Calculated properties

At the GGA-PBEsol level, Ag2 In1 Ti1 [Fm-3m, No. 225] shows a volume per atom of 18 Å³ per atom.
According to r²SCAN, Br5 Cl1 Mg1 Pb2 [Cm, No. 8] has a volume per atom of 32 Å³ per atom.
At the GGA-PBEsol level, ScZn3GaO6 [R3m] shows a frequency of the lowest Γ-point optical mode (negative values denote imaginary frequencies) of 59.33 cm⁻¹, an ε∞ (isotropic average) of 4.522, a direction-averaged lattice contribution to the thermal conductivity at 300 K of 17.04 W/(m K), a phonon thermal conductivity perpendicular to the c-axis at 300 K of 21.33 W/(m K), a κl,avg (300 K, no isotope scattering) of 17.75 W/(m K) and a zero-frequency electronic refractive index (directional average) of 2.127.
At the r²SCAN+rVV10 level, Mn1 O2 Sr2 Te2 Zn1 [Cm, No. 8] (remark: doubtful: it includes the strain energy of another functional's geometry) shows a ΔHf of -1.9 eV per atom.
At the r²SCAN level, Cd2 Hg1 Mg3 S6 [P3m1, No. 156] shows a frequency of the lowest Γ-point optical mode (negative values denote imaginary frequencies) of 24.21 cm⁻¹, a direction-averaged lattice contribution to the thermal conductivity at 300 K of 5.040 W/(m K), a phonon thermal conductivity perpendicular to the c-axis at 300 K of 6.894 W/(m K) and a κl,avg (300 K, no isotope scattering) of 5.222 W/(m K).
At the r²SCAN level, C2 S1 Si1 Ti4 [P-6m2, No. 187] shows a volume per atom of 13 Å³ per atom.
According to GGA-PBEsol, Ti4Pt4Sn3Si [Pmm2] has a volume per atom of 19 Å³ per atom.
According to GGA-PBEsol, Cl1 La1 S1 [Pnma, No. 62] has a ΔHf of -2.3 eV per atom.
At the evGW@r²SCAN level, NaMoTl2F6 [Fm-3m] (+1% biaxial strain in the (111) plane) shows a calculated electronic band gap of 4.5 eV.
At the PBEsol+D3(BJ) level, Ge3 Mg1 Zn2 [Cmmm, No. 65] shows a volume per atom of 17 Å³ per atom.
At the GGA-PBEsol level, Hg3 Se1 Te2 [I-4m2, No. 119] (uniaxially strained by -0.75% along [100]) shows a volume per atom of 33 Å³ per atom.
At the r²SCAN level, Au1 Br1 Cl1 I1 Na4 [P2/m, No. 10] (uniaxially strained by -0.8% along [001]) shows a static dielectric constant κ of 7.
At the PET-MAD-S 1.6 (machine-learned potential) level, Ba1 Ca1 Cd1 Sb2 [Cmc2₁, No. 36] shows a frequency of the lowest Γ-point optical mode (negative values denote imaginary frequencies) of 52.52 cm⁻¹, a direction-averaged lattice contribution to the thermal conductivity at 300 K of 1.482 W/(m K) and a κl,avg (300 K, no isotope scattering) of 1.492 W/(m K).
At the OFR2 level, In1 Mg2 [I4/mmm, No. 139] shows a ΔHf of -0.1 eV per atom.
According to r²SCAN+D4, CaAlInO4 [P21/m] (remark: doubtful) has a harmonic mean of the directional hole effective masses of 2.159 mₑ.
At the TASK level, Ca1 Te1 [P6₃/mmc, No. 194] (uniaxially strained by +1.5% along [1-100]) shows a calculated electronic band gap of 2.9 eV. Measurements on unstrained Ca1 Te1 (Fm-3m) find an optical gap of 4.1 eV.